Calculated properties

## Sc3AsTe2 (R-3m)
PBEsol results
net moment: 0.00 μB per atom

## ZnTiF6 (R-3)
r2SCAN results
electronic permittivity by r2SCAN: 2.54

## monoclinic Cu2Ga2Se3S (No. 5)
HSE06 results
computed least direct gap: 1.55 eV
computed band gap with spin-orbit coupling: 1.51 eV
density: 5.22 g/cm³
energy above competing phases: 5 meV/atom
experiment: CuGaS0.5Se1.5 (alloy, I-42d): band gap 1.87 eV (experimental value quoted from Samanta), optical gap 1.67 eV (absorption)

## LiAlGeSe4 (I-4)
r²SCAN+rVV10, without spin-orbit coupling, averaged at 300 K, over all directions results
mean hole mass: 1.39 mₑ

## trigonal Y3RuCu2 (No. 164)
r2SCAN results
density: 6.74 g/cm³
energy above competing phases: 12 meV/atom
cohesive energy: 4.69 eV/atom
states at Fermi level: 0.66 per eV per atom

## hexagonal close-packed zirconium, (10-11) face
r2SCAN results
work function: 3.81 eV
experiment: Zr (P63/mmc): work function 4.21 eV (polycrystal, thermionic)

## monoclinic YMnSn2 (No. 12)
r2SCAN results
bulk modulus: 59 GPa

## HfNb3C4 (Pm-3m), interstitial Be
r2SCAN results
binding energy of one added Be atom: -2.83 eV
volume that one added Be atom takes up: 8.9 Å³
change of the cell's net moment with one Be atom added: 0.00 μB